| compound | space group | system | theory | remark | maximum zone-center phonon frequency (no LO-TO splitting) [cm^-1] | experimental value |
|---|---|---|---|---|---|---|
| rhombohedral BaBiO3 | #148 | +1.6% strain along [0001], no Poisson relaxation | r²SCAN | without LO-TO splitting | 505 | unstrained BaBiO3 (breathing-distorted perovskite, C2/m): highest zone-centre phonon 565 cm⁻¹ (Raman scattering) |
| triclinic CuAgAl2C2O2Cl8 | #1 | [010] axis strained uniaxially by -1.5% | rVV10 | without LO-TO splitting | 2111 | - |
| GaAlN2 | R-3m | at 6 GPa | GGA-PBEsol | without LO-TO splitting | 776 | - |
| tetragonal AgGa4AlTe8 | #111 | - | SevenNet-l3i5+D3(BJ) (machine-learned potential) | without LO-TO splitting | 303 | - |